rhombohedral K$_3$Tl$_3$SnO$_8$ in R-3m | r2SCAN | K$_0$ 78 GPa
Ti3Zn3C in Fd-3m | r2SCAN | K$_0$ 141 GPa
Na12Cd7In in Cm | r²SCAN+rVV10 | K$_0$ 17 GPa
MgHg2Te2S in Cmc21 | r²SCAN+rVV10 | K$_0$ 46 GPa
trigonal ZnInON in P3m1 | r²SCAN+rVV10 | K$_0$ 141 GPa
orthorhombic CaW$_{15}$Rh$_{48}$ in Fmm2 | r2SCAN | K$_0$ 299 GPa
Ca2Mn3O8 in C2/m | r²SCAN+U | K$_0$ 144 GPa [measured: bulk modulus 130 GPa (monoclinic layered, 120 K, high-pressure neutron powder diffraction)]
trigonal Cr$_3$TeI$_7$ in P3m1 | r²SCAN+rVV10 | K$_0$ 22 GPa
RhBi2 in P-1 | r²SCAN+rVV10 | K$_0$ 47 GPa
orthorhombic VAlB in Cmcm | r2SCAN | K$_0$ 183 GPa
La3HgO2 in Immm | r2SCAN | K$_0$ 83 GPa
tetragonal SrZr$_3$N$_4$ in I4/mmm | r2SCAN | K$_0$ 210 GPa
NaCu3Se2 in C2/m | r²SCAN+rVV10 | K$_0$ 47 GPa
orthorhombic Fe$_5$Pt$_3$ in Cmmm | r2SCAN | K$_0$ 201 GPa
orthorhombic Ca$_3$Ga$_3$Al$_2$ in Cmcm | r2SCAN | K$_0$ 52 GPa
CaZnGa3 in I-4m2 | r²SCAN+rVV10 | K$_0$ 68 GPa
orthorhombic Hf$_3$N$_2$ in Immm | r2SCAN | K$_0$ 215 GPa
Nb5C4 in I4/m | r2SCAN | K$_0$ 253 GPa
pyrochlore lutetium titanate | r²SCAN+U | K$_0$ 210 GPa
Ti6Ge5 in Ibam | r2SCAN | K$_0$ 139 GPa
tetragonal YMnSi in P4/nmm | r2SCAN | K$_0$ 86 GPa
Sr2NbO4 in I4/mmm | r²SCAN+rVV10 | K$_0$ 145 GPa
tetragonal Ni$_6$InTe$_2$ in I4mm | PBEsol | K$_0$ 129 GPa
T′-lanthanum cuprate | r2SCAN | K$_0$ 139 GPa [measured: La2CuO4 (orthorhombic, Cmce): bulk modulus 135 GPa (powder, neutron diffraction)]
GdAl3 in P63/mmc | r2SCAN | K$_0$ 72 GPa
tetragonal TiCu$_2$P in I4$_1$/amd | r2SCAN | K$_0$ 168 GPa
monoclinic Sc$_5$SbSe$_5$ in C2/m | r2SCAN | K$_0$ 69 GPa
HfTeO5 in C2/c | r2SCAN | K$_0$ 211 GPa
monoclinic Sc$_2$CoGe$_2$ in C2/m | r2SCAN | K$_0$ 111 GPa
dhcp lanthanum in P6$_3$/mmc | r²SCAN+rVV10 | K$_0$ 23 GPa [measured: bulk modulus 28 GPa (hexagonal)]
V2Si in Pnma | r2SCAN | K$_0$ 142 GPa
orthorhombic Co$_3$Al$_2$B$_2$ in Cmmm | PBEsol | K$_0$ 205 GPa